{"formula": "BiCuPdSe3", "sg": "P212121", "xc": "HSE", "calculated E_g^dir [eV]": 1.06, "calculated energy gap including spin-orbit interaction [eV]": 0.83}
{"formula": "Ca6SnO8", "sg": "Fm-3m", "xc": "r2SCANh", "calculated E_g^dir [eV]": 4.76, "density ρ [g cm⁻³]": 3.77, "decomposition energy (negative if stable) [meV atom⁻¹]": 13}
{"formula": "rhombohedral F6 Ni1 Pb1", "sg": "R-3", "xc": "HSE", "calculated E_g^dir [eV]": 3.38, "density ρ [g cm⁻³]": 5.43, "decomposition energy (negative if stable) [meV atom⁻¹]": -40}
{"formula": "wolframite-type InNbO4", "xc": "HSE", "calculated E_g^dir [eV]": 4.95}
{"formula": "LaV3O9", "sg": "P21/m", "xc": "HSE", "calculated E_g^dir [eV]": 4.38, "density ρ [g cm⁻³]": 4.16, "decomposition energy (negative if stable) [meV atom⁻¹]": 20}
{"formula": "Ba2Ge2Te5", "sg": "Pna21", "xc": "HSE", "calculated E_g^dir [eV]": 1.43, "calculated energy gap including spin-orbit interaction [eV]": 1.30}
{"formula": "CuCd2GaTe4", "sg": "I-4", "xc": "HSE", "calculated E_g^dir [eV]": 1.32}
{"formula": "rutile MnF2", "sg": "P42/mnm", "xc": "r²SCAN", "calculated E_g^dir [eV]": 3.05, "observed": "band gap = 9.0 eV (rutile)"}
{"formula": "Mg4Al6O13", "sg": "I-43m", "xc": "HSE", "calculated E_g^dir [eV]": 5.60}
{"formula": "cubic ZrV2O7", "sg": "Pa-3", "xc": "HSE", "calculated E_g^dir [eV]": 4.08, "calculated energy gap including spin-orbit interaction [eV]": 4.05, "observed": "optical gap = 2.05 eV (ceramic, 298 K, UV-vis absorption)"}
{"formula": "cubic Ru1 Sb1 Ta1", "sg": "F-43m", "xc": "HSE", "calculated E_g^dir [eV]": 2.61}
{"formula": "monoclinic RbC4O3N2H4Br", "sg": "P21/c", "xc": "HSE", "calculated E_g^dir [eV]": 4.43}
{"formula": "tetragonal Al1 Cu2 In1 Se4", "sg": "I-4", "xc": "HSEsol", "calculated E_g^dir [eV]": 1.50, "calculated energy gap including spin-orbit interaction [eV]": 1.43, "density ρ [g cm⁻³]": 5.38, "decomposition energy (negative if stable) [meV atom⁻¹]": 3}
{"formula": "triclinic Hf3 Lu4 O12", "sg": "P-1", "xc": "HSE", "calculated E_g^dir [eV]": 6.14}
{"formula": "V6O11", "sg": "P-1", "xc": "r2SCAN+U", "calculated E_g^dir [eV]": 0.47}
{"formula": "n = 3 Ruddlesden–Popper Sr4Ti3O10", "xc": "HSE", "calculated E_g^dir [eV]": 3.73, "density ρ [g cm⁻³]": 5.10, "decomposition energy (negative if stable) [meV atom⁻¹]": -1}
{"formula": "LiMoO2(AsO4)", "sg": "Pna21", "xc": "HSE", "calculated E_g^dir [eV]": 4.13}
{"formula": "monoclinic O7 P2 V1", "sg": "C2/c", "xc": "r2SCAN+U", "calculated E_g^dir [eV]": 2.59}
{"formula": "monoclinic Cu2 S2 Si1 Te2 Zn1", "sg": "C2", "xc": "HSE", "calculated E_g^dir [eV]": 1.80, "density ρ [g cm⁻³]": 5.04, "decomposition energy (negative if stable) [meV atom⁻¹]": 44}
{"formula": "zinc-blende CdSe", "sg": "F-43m", "xc": "r2SCAN+rVV10", "calculated E_g^dir [eV]": 1.02, "observed": "band gap = 1.7 eV (sphalerite, 300 K, direct)"}
{"formula": "langasite-type La3Ga5SnO14", "xc": "HSE", "calculated E_g^dir [eV]": 5.27, "calculated energy gap including spin-orbit interaction [eV]": 5.16, "observed": "band gap = 4.6 eV (UV-vis absorption edge)"}
{"formula": "CuAu-ordered InAlAs2", "xc": "HSE", "calculated E_g^dir [eV]": 1.53, "calculated energy gap including spin-orbit interaction [eV]": 1.42}
{"formula": "orthorhombic Lu2 O4 Sr1", "sg": "Cmcm", "xc": "HSE", "calculated E_g^dir [eV]": 4.82, "calculated energy gap including spin-orbit interaction [eV]": 4.68}
{"formula": "Pb2Bi2NiTi3O12", "sg": "P1", "xc": "r2SCAN+U", "calculated E_g^dir [eV]": 2.85, "calculated energy gap including spin-orbit interaction [eV]": 2.47}
{"formula": "Na3MoCl6", "sg": "P-31c", "xc": "r2SCAN+rVV10", "calculated E_g^dir [eV]": 2.65, "calculated energy gap including spin-orbit interaction [eV]": 2.61}
{"formula": "AgZn2InS4", "sg": "I-42m", "xc": "HSE", "calculated E_g^dir [eV]": 2.21, "calculated energy gap including spin-orbit interaction [eV]": 2.20, "observed": "Ag0.5In0.5ZnS2 (alloy): optical gap = 1.95 eV (solid solution of ZnS and AgInS2)"}
{"formula": "pyrite-type MgTe2", "xc": "HSE", "calculated E_g^dir [eV]": 1.84, "calculated energy gap including spin-orbit interaction [eV]": 1.73}
{"formula": "orthorhombic Cl1 Lu1 O3 Se1", "sg": "Pnma", "xc": "HSE", "calculated E_g^dir [eV]": 6.20, "calculated energy gap including spin-orbit interaction [eV]": 6.12, "density ρ [g cm⁻³]": 5.14, "decomposition energy (negative if stable) [meV atom⁻¹]": -58}
{"formula": "rock-salt CoO", "xc": "HSE", "calculated E_g^dir [eV]": 4.22}
{"formula": "orthorhombic Ag3 Cl4 Cu1", "sg": "Pmn21", "xc": "HSE", "calculated E_g^dir [eV]": 2.04, "calculated energy gap including spin-orbit interaction [eV]": 2.02}
{"formula": "tetragonal O4 Sn2 Ti1", "sg": "P42/mbc", "xc": "HSE", "calculated E_g^dir [eV]": 2.09, "density ρ [g cm⁻³]": 5.38, "decomposition energy (negative if stable) [meV atom⁻¹]": 34, "observed": "band gap = 1.5 eV (powder, surface photovoltage spectroscopy)"}
{"formula": "tetragonal As4 Hg1 Mg1 Si2", "sg": "I-4", "xc": "HSE", "calculated E_g^dir [eV]": 1.49}